With PBEsol+SOC, we obtain for Pt2NiGa (I4/mmm) a density of states within about 0.4 eV of the Fermi level of 0.979 states/eV per atom, a largest spin moment on one atom of 0.211 μB and a largest orbital moment on one atom, in size of 0.017 μB.

Calculations on TaCo3 (I4/mmm) with r2SCAN yield a density of states within about 0.4 eV of the Fermi level of 1.073 states/eV per atom.

With PBEsol, we obtain for Na2NbCl2Br4 (C2/m) a density of states within about 0.4 eV of the Fermi level of 0.774 states/eV per atom.

Calculations on Co2AlSi2 (P-3m1) with PBEsol yield a density of states within about 0.4 eV of the Fermi level of 0.332 states/eV per atom.

With SOGGA, we obtain for La2AuZnGe2 (P-6m2) a density of states within about 0.4 eV of the Fermi level of 0.657 states/eV per atom.

With vdW-DF2, we obtain for HfCoB3 (Cmcm) a density of states within about 0.4 eV of the Fermi level of 0.301 states/eV per atom.

As measured, NpAl2 (Fd-3m) has an ordered moment of 1.5 μB (polycrystal, for Np, neutron diffraction). Calculations on NpAl2 (P6/mmm) with HSE12s yield a density of states within about 0.4 eV of the Fermi level of 0.496 states/eV per atom, a spin polarisation near the Fermi level of 9.87 % and a largest spin moment on one atom of 3.849 μB.

Calculations on WCr2 (Fd-3m) with SCAN yield a density of states within about 0.4 eV of the Fermi level of 1.185 states/eV per atom.

With SCAN+rVV10, we obtain for Cu3Sn (P6_3/mmc) a density of states within about 0.4 eV of the Fermi level of 0.252 states/eV per atom.

With PBEsol+D3, we obtain for AgAu (P4/nmm) (4 + 4 superlattice) a density of states within about 0.4 eV of the Fermi level of 0.271 states/eV per atom.

With HISS, we obtain for Ta5V5Ru2 (Pmma) ((2,2) superlattice) a density of states within about 0.4 eV of the Fermi level of 0.591 states/eV per atom.

Calculations on BaSrAg4Pd2 (Amm2) ((1,1) superlattice) with r2SCAN yield a density of states within about 0.4 eV of the Fermi level of 0.348 states/eV per atom.

Calculations on Hf4Fe3Ir (P4/mmm) with PBEsol+SOC yield a density of states within about 0.4 eV of the Fermi level of 0.631 states/eV per atom, a largest spin moment on one atom of 0.560 μB and a largest orbital moment on one atom, in size of 0.016 μB.

With LDA, we obtain for TiCd (P4/nmm) a density of states within about 0.4 eV of the Fermi level of 0.726 states/eV per atom.

With r2SCAN, we obtain for WV2Re2Al (Imm2) ((1,1) superlattice) a density of states within about 0.4 eV of the Fermi level of 0.577 states/eV per atom.

Calculations on CuAl2Ru2 (P2/c) ((2,2) superlattice) with OFR2 yield a density of states within about 0.4 eV of the Fermi level of 0.651 states/eV per atom.

Calculations on HfTiI5Br (Cm) (1 + 1 superlattice) with rev-vdW-DF2+SOC yield a density of states within about 0.4 eV of the Fermi level of 0.492 states/eV per atom and a largest orbital moment on one atom, in size of 0.042 μB.

With mBEEF, we obtain for NbC (P-6m2) a density of states within about 0.4 eV of the Fermi level of 0.724 states/eV per atom.

With HISS, we obtain for TiNb2 (Cmcm) a density of states within about 0.4 eV of the Fermi level of 1.016 states/eV per atom.

With r2SCAN, we obtain for HfZrNi2Au2Al2 (P-3m1) (2 + 2 superlattice) a density of states within about 0.4 eV of the Fermi level of 0.435 states/eV per atom.

Calculations on Ni6MnBi (Fm-3m) ((1,1) superlattice) with PBEsol+SOC yield a density of states within about 0.4 eV of the Fermi level of 0.942 states/eV per atom, a largest spin moment on one atom of 3.414 μB and a largest orbital moment on one atom, in size of 0.019 μB.

With AM05, we obtain for VWB4 (Pmmm) ((1,1) superlattice) a density of states within about 0.4 eV of the Fermi level of 0.468 states/eV per atom.

With HSE06, we obtain for LaCoIn2Bi (P4/mmm) a density of states within about 0.4 eV of the Fermi level of 0.476 states/eV per atom, a shear modulus (Hill average) of 26.09 GPa, a Young's modulus (Hill average) of 69.28 GPa, an elastic constant C11 of 136.6 GPa, an elastic constant C12 of 36.36 GPa and an elastic constant C13 of 36.29 GPa.

With BEEF-vdW, we obtain for Sc2Ir4SnGe (P4/mmm) ((1,1) superlattice) a density of states within about 0.4 eV of the Fermi level of 0.257 states/eV per atom.